r²SCAN run on rock salt SnTe (Fm-3m) finished: average volume per atom = 32.1 Å3/atom; vs observed: volume 31.45 Å³/atom (diffraction)
PET-OMAD-S (machine-learned potential) run on CaC2-type SrC2 finished: ΔHf = 0.09 eV/atom; vs observed: formation enthalpy -18 kcal/mol (298 K)
SevenNet-0 (machine-learned potential) run on TaW2MoC4 (Pmm2) finished: bulk elastic modulus = 353 GPa
PBEsol run on ScYAlN3 (P3m1) finished: average volume per atom = 11.2 Å3/atom
PET-OMAD-S (machine-learned potential) run on Mg3In2 (R-3m) finished: lowest ω_opt(Γ) (< 0 if imaginary) = 74.91 cm-1
r²SCAN run on rutile RuO2 finished: DOS near EF (about ±0.2 eV) = 0.485 states/eV per atom, isotropically averaged Drude plasma energy = 3.434 eV, ωp (basal plane) = 3.475 eV, ωp ∥ c = 3.350 eV, ρ0λ averaged over transport directions = 13.86 10⁻¹⁶ Ω m², bulk resistivity × MFP, basal plane = 13.57 10⁻¹⁶ Ω m²; vs observed: plasma energy 5.22 eV (Drude term of Drude-Lorentz fit, bulk), plasma energy 3.16 eV (in the basal plane, reflectivity)
PET-OMAD-S (machine-learned potential) run on LiGaS2 (I-42d) finished: average volume per atom = 19.7 Å3/atom; vs observed: LiGaS2 (Pna21): volume 19.90 Å³/atom (diffraction)
PBE0@PBE run on antifluorite Rb2S (Fm-3m), (001) biaxial strain, ε = +1.6% finished: calculated smallest direct gap = 4.097 eV
PBEsol run on Nb, 10 GPa finished: DOS near EF (about ±0.2 eV) = 1.389 states/eV per atom, average Fermi velocity = 6.043 10⁵ m/s, isotropically averaged Drude plasma energy = 9.899 eV, ρ0λ averaged over transport directions = 3.677 10⁻¹⁶ Ω m²; vs observed: Nb (Im-3m) at ambient pressure: plasma energy 7.91 eV (from infrared Drude fit, optical), product of resistivity and mean free path 3.7 10⁻¹⁶ Ω m² (the empirical constant of Goodman and Kuhn)
PBEsol run on wurtzite BeSe (P63mc) finished: average volume per atom = 16.8 Å3/atom
revPBE run on RuAgRh2 (P3m1), in the RuAgCu2 lattice finished: DOS near EF (about ±0.2 eV) = 1.233 states/eV per atom, average Fermi velocity = 3.291 10⁵ m/s
PBEsol run on D022 NbAl3, 10 GPa (remark: doubtful) finished: DOS near EF (about ±0.2 eV) = 0.120 states/eV per atom, ρ0λ along c = 82.45 10⁻¹⁶ Ω m²
PBEsol run on half-Heusler ScPtSb (F-43m) finished: calculated smallest direct gap = 0.890 eV
rSCAN run on RuNi (R-3m) finished: average volume per atom = 12.2 Å3/atom
PBEsol run on Mg2TiSnO6 (R3) finished: bulk elastic modulus = 160 GPa
PBE run on α-Sn (Fd-3m), +1% uniaxial strain along [111] (remark: without LO-TO splitting) finished: highest Γ-point phonon frequency = 180 cm-1; vs observed: Sn (diamond cubic (alpha-Sn), Fd-3m): highest zone-centre phonon 198 cm⁻¹ (film, 300 K, Raman spectroscopy)
PBEsol run on PdGa (P2_13) finished: average volume per atom = 14.5 Å3/atom; vs observed: volume 14.68 Å³/atom (295 K, diffraction)
TPSS run on cuprite (Cu2O) finished: calculated band gap Eg = 0.52 eV; vs observed: band gap 2.17 eV (0 K, direct)
r2SCAN+D3(BJ) run on 1T-SnS2, (0001) biaxial strain, ε = -1% finished: ΔE vs. the undeformed cell = 2.645 meV atom⁻¹, half-trace of the in-plane stress tensor (compression negative) = -1.711 GPa
PBEsol run on Mo3Ni (Pm-3m) (remark: without LO-TO splitting) finished: highest Γ-point phonon frequency = 268 cm-1
r²SCAN run on TiWRuCu (P4mm) finished: average volume per atom = 14.3 Å3/atom
PBEsol run on NiRhAl2 (P4/mmm) (remark: without LO-TO splitting) finished: highest Γ-point phonon frequency = 360 cm-1
RPBE run on TiMoN (I-4m2) finished: ΔHf = -0.69 eV/atom
r²SCAN run on NiCu2Pt (F-43m) finished: calculated band gap Eg = 0.00 eV